[r2SCAN+D4] orthorhombic chlorine nitrate (NO3Cl) (space group P212121): volume = 15.8 Å3/atom
[r2SCAN+rVV10] orthorhombic NaNi2GeO6 (space group Cmcm): volume = 11.6 Å3/atom
[r2SCAN meta-GGA] monoclinic Cs4PdPb4 (space group C2/c): volume = 44.4 Å3/atom
[r2SCAN meta-GGA] tetragonal Be3P4O13 (space group P41212): volume = 12.4 Å3/atom
[r2SCAN+rVV10] NaLiHg2Cl6 (space group Pmc21): volume = 24.0 Å3/atom
[r2SCAN meta-GGA] Gd3RhIr2Sn3 (space group P-62m): volume = 21.3 Å3/atom
[DFT (PBE)] infinite-layer SrFeO2: volume = 13.4 Å3/atom; vs measured: volume = 13.84 Å³/atom (diffraction)
[DFT (PBE)] antifluorite Rb2Te (space group Fm-3m): volume = 53.0 Å3/atom